First-principles data

rhombohedral Ca$_{2}$Pt$_{3}$Sb (R$\bar{3}$m, rhombohedral) / LDA (VWN) / calculated bandgap: 0.00 eV
tetragonal KS$_{4}$Se$_{4}$ (I$\bar{4}$, tetragonal) / DFT (LDA) / V/N: 28.3 A^3/atom
cubic Cu$_{7}$Si (Fm$\bar{3}$m, cubic), under uniaxial strain of -0.5% in the [110] direction / DFT-PBEsol / lowest zone-center optical phonon frequency (negative if imaginary): 87.07 1/cm
trigonal ordered Mg$_{0.5}$Cd$_{0.25}$Zn$_{0.25}$Te (P3m1, trigonal) / DFT-PBEsol / ΔH$_{f}$: -0.59 eV/atom
tetragonal AgCuIn$_{2}$S$_{4}$ (I$\bar{4}$, tetragonal) / revPBE0 / calculated bandgap: 2.05 eV
scheelite-type BaWO4 (I41/a) / GW (G0W0@HSE06) / calculated minimum vertical band gap: 7.612 eV
orthorhombic ordered MoAs$_{0.5}$P$_{0.5}$ (Pmn2$_{1}$, orthorhombic) / r²SCAN+SOC / V/N: 15.4 A^3/atom
trigonal Al$_{2}$As$_{6}$BGa$_{3}$ (P3m1, trigonal), (0001)-plane biaxial strain: +1.6% / MS2 / calculated minimum vertical band gap: 0.363 eV
cubic Ru$_{2}$SiZr (Fm$\bar{3}$m, cubic), under uniaxial strain of -3% in the [001] direction / hybrid DFT (HSE06) / calculated bandgap: 0.56 eV
tetragonal Al$_{2}$Bi$_{4}$SnZn (I$\bar{4}$2m, tetragonal) / PET-OMAD-S (machine-learned potential) / elastic stiffness constant C$_{44}$: 23.88 GPa / ν$_{H}$: 0.303 / longitudinal acoustic velocity (polycrystalline average): 3.055 km s⁻¹ / polycrystalline shear wave velocity: 1.623 km s⁻¹ / Debye temperature (elastic): 168.3 K
hexagonal La$_{2}$RbSe$_{4}$Tl (P$\bar{6}$m2, hexagonal) / DFT-PBEsol (remark: without LO-TO splitting) / maximum zone-center phonon frequency (no LO-TO splitting): 186 1/cm
orthorhombic Al$_{2}$Mo (Cmmm, orthorhombic) / DFT (LDA) / DOS near E$_{F}$ (about ±0.2 eV): 0.679 states/eV per atom
Cu (Fm-3m), +1% uniaxial strain along [110] / r²SCAN+D3(BJ) / DOS near E$_{F}$ (about ±0.2 eV): 0.282 states/eV per atom / mean Fermi velocity ⟨v$_{F}$⟩: 11.46 10⁵ m/s / direction-averaged Drude plasma frequency: 9.333 eV / mean ρ$_{0}$ × λ over crystal directions: 6.499 10⁻¹⁶ Ω m² / E$_{strain}$: 0.579 meV atom⁻¹ / σ$_{uniaxial}$ (tensile > 0): 1.561 GPa [measured: unstrained Cu (Fm-3m): plasma energy = 9 eV (approximate, Drude plasma energy)]
NaBiHf2O6 (R3), +2% uniaxial strain along [11-20] / DFT (r2SCAN) / static k value: 33.1
monoclinic La$_{2}$LiO$_{6}$Ru (P2$_{1}$/c, monoclinic) / PBEsol+SOC (remark: not the ground state) / largest atomic spin magnetic moment: 1.862 Bohr magnetons / maximum on-site orbital magnetic moment (absolute value): 0.023 Bohr magnetons [measured: ordered moment = 2.2 μB (for Ru, give or take 0.2, by neutron diffraction)]
tetragonal Al$_{2}$Se$_{5}$ (I4/m, tetragonal) / DFT-PBEsol / elastic stiffness constant C$_{33}$: 100.3 GPa / elastic stiffness constant C$_{44}$: 20.01 GPa / ν$_{H}$: 0.159 / longitudinal acoustic velocity (polycrystalline average): 3.620 km s⁻¹ / polycrystalline shear wave velocity: 2.306 km s⁻¹ / Debye temperature (elastic): 262.9 K